Ga2AlP3 (P3m1, trigonal), (11-20) facet, 7.7-Å-thick slab
functional: HSE06@PBE
calculated lowest direct bandgap: 2.278 eV

InAlPAs (P3m1, trigonal)
functional: HSE06@PBE
calculated lowest direct bandgap: 1.301 eV

In3AsSb2 (Imm2, orthorhombic), (010) facet, 20.7-Å-thick slab
functional: GGA-PBE
remark: doubtful: the gap is so narrow that the bands may be crossed or inverted
calculated lowest direct bandgap: 0.053 eV

GeSc2SeTe3 (Imm2, orthorhombic), (100) facet, 11.6-Å-thick slab
functional: DFT-LDA
calculated lowest direct bandgap: 0.876 eV

InSe (Pnnm)
functional: HSEsol
calculated lowest direct bandgap: 1.848 eV
expt.: InSe (hexagonal layered): smallest direct gap 1.4 eV

monoclinic gallium(III) oxide, (100) facet, 6.1-Å-thick slab
functional: PBE0@PBE
calculated lowest direct bandgap: 4.476 eV
expt.: bulk Ga2O3 (β, monoclinic, C2/m): smallest direct gap 4.76 eV

lithium hafnate (C2/c, monoclinic), (010) facet, 13.4-Å-thick slab
functional: GGA-PBEsol
calculated lowest direct bandgap: 3.170 eV

GaAlN2 (Pmn21, orthorhombic), (100) facet, 7.9-Å-thick slab
functional: HSE06@PBE
calculated lowest direct bandgap: 3.365 eV

CsCl-type CsI (Pm-3m), (110) surface, 12.7 Å film
functional: GGA-PBE
calculated lowest direct bandgap: 3.515 eV
expt.: CsI (B2 (CsCl type), Pm-3m): band gap 6.4 eV (at zero pressure)

Sn4PbS3Te2 (R3m, rhombohedral), (11-20) facet, 6.5-Å-thick slab
functional: PW91
calculated lowest direct bandgap: 0.674 eV

Sn2SSe3 (P-3m1, trigonal), ultrathin sheet, 2L
functional: PBE+D3(BJ)
calculated lowest direct bandgap: 0.833 eV

Ag2GeS3 (Cmc21, orthorhombic), (010) facet, 3.5-Å-thick slab
functional: HSE06@PBE
calculated lowest direct bandgap: 2.620 eV
expt.: bulk Ag2GeS3 (Cmc21): smallest direct gap 2.13 eV (powder, UV-vis diffuse reflectance)

ZrMoTeO8 (P3m1, trigonal)
functional: HSE06@PBE
calculated lowest direct bandgap: 5.141 eV

CdAs (Pbca, orthorhombic), (010) facet, 11.7-Å-thick slab
functional: GGA-PBEsol
calculated lowest direct bandgap: 0.491 eV

GeCSi6 (Cm), (010) surface, 3.7 Å film
functional: GGA-PBEsol
calculated lowest direct bandgap: 0.853 eV

HfSnO4 (P21/c, monoclinic), (010) facet, 9.6-Å-thick slab
functional: GGA-PBEsol
calculated lowest direct bandgap: 2.465 eV

Rb5H4Cl (I4/mmm, tetragonal), (001) facet, 12.4-Å-thick slab
functional: GGA-PBE
calculated lowest direct bandgap: 2.775 eV

Sn2SeTe (C2/m, monoclinic)
functional: r²SCAN+rVV10
calculated lowest direct bandgap: 0.416 eV

alpha-GeSe (Pnma), sheet, 3 layers
functional: HSE06@PBE
calculated lowest direct bandgap: 1.435 eV
expt.: GeSe (Pnma): smallest direct gap 1.52 eV (nanostructure, 4 layers, diffuse reflectance)

SrBiO2Br (Cmcm, orthorhombic)
functional: HSE
calculated lowest direct bandgap: 4.446 eV

chalcopyrite AGSe, (110) facet, 6.4-Å-thick slab
functional: HSE06@PBE
calculated lowest direct bandgap: 2.466 eV
expt.: bulk AgGaSe2 (chalcopyrite, I-42d): band gap 1.83 eV (300 K)

monoclinic lithium carbonate, (001) facet, 5.6-Å-thick slab
functional: PBE0@PBE
calculated lowest direct bandgap: 7.540 eV
expt.: bulk Li2CO3 (C2/c): optical gap 7.5 eV (roughly, between 7.1 and 7.6 eV by the onset's assumed shape, at 295 K, by reflection electron energy loss spectroscopy)

Be3ZnSTeSe2 (Cm), (010) surface, 3.8 Å film
functional: GGA-PBE
calculated lowest direct bandgap: 2.025 eV

LaYSc2O6 (Cm, monoclinic), (010) facet, 6.9-Å-thick slab
functional: HSE
calculated lowest direct bandgap: 3.912 eV

PbSnSSe (R3m), (11-20) surface, 4.2 Å film
functional: PBE0@PBE
calculated lowest direct bandgap: 2.701 eV

fluorite calcium fluoride, (111) facet, 9.4-Å-thick slab
functional: HSE06@PBE
calculated lowest direct bandgap: 8.962 eV
expt.: bulk CaF2 (fluorite, Fm-3m): smallest direct gap 11.7 eV (single crystal, Γ15-Γ1 interband transition, above exciton peak, reflection spectra)

wurtzite indium phosphide, (10-10) facet, 7.3-Å-thick slab
functional: HSE06@PBE
calculated lowest direct bandgap: 1.743 eV
expt.: InP (P63mc): band gap 1.42 eV (nanostructure, 300 K, photoluminescence)

ZrSSe (C2/m, monoclinic)
functional: PBE+D3(BJ)
calculated lowest direct bandgap: 0.199 eV

β-silicon nitride, (0001) facet, 4.3-Å-thick slab
functional: RPBE+D3
calculated lowest direct bandgap: 1.397 eV
expt.: bulk Si3N4 (c (cubic), Fd-3m): band gap 4.8 eV

wurtzite CdSe (P63mc)
functional: HSE
calculated lowest direct bandgap: 1.644 eV
expt.: band gap 1.74 eV (300 K)

GeSi3 (R3m), (11-20) surface, 3.9 Å film, hydrogen-capped
functional: RPBE
calculated lowest direct bandgap: 2.184 eV

BeZnO2 (I-42d), (110) surface, 6.0 Å film
functional: HSE06@PBE
calculated lowest direct bandgap: 4.790 eV